## CaSnO3 (R-3), -2% uniaxial strain along [11-20]
rigid-ion Morse (force field) results
cell volume per atom: 13.3 Å³ per atom
expt.: unstrained CaSnO3 (R-3): volume 13.29 Å³/atom (diffraction)

## YSc2In2N5 (Cm), +4.5% biaxial strain in the (001) plane
DFT-HSE06 results
calculated E_g (direct): 2.409 eV

## trigonal GeSi2 (No. 156), +2.4% uniaxial strain along [0001]
DFT-r2SCAN results
calculated band gap E_g: 0.66 eV

## cubic CsInH4 (No. 216)
DFT (LDA) results
C44: 4.03 GPa
ν_VRH: 0.251
longitudinal sound velocity v_l (polycrystalline): 2.408 km/s
aggregate shear-wave velocity V_S: 1.388 km/s
Debye temperature from elastic constants: 170.8 K